DFT results

According to r²SCAN, hexagonal rubidium hexafluoromanganate(IV) (spin-restricted) has a calculated band gap of 0.00 eV.
As measured, SnSSe (alloy, P-3m1) has a band gap of 1.59 eV (nanostructure, diffuse reflectance). According to HSE06+D3(BJ), SnSSe (P2) has a calculated band gap of 1.28 eV.
Experiment gives Cu2CdSnSe4 (I-42m) a band gap of 0.9 eV. At the WC level, copper cadmium tin selenide (Pmm2) shows a calculated band gap of 0.00 eV.
According to DD-r2SCANH, AlSc4AgSe8 (P-42m) (uniaxial strain ε = -2.4% along [100]) (remark: doubtful: the step to a band edge, which was taken from another method's bands, may not hold here) has a calculated band gap of 2.88 eV.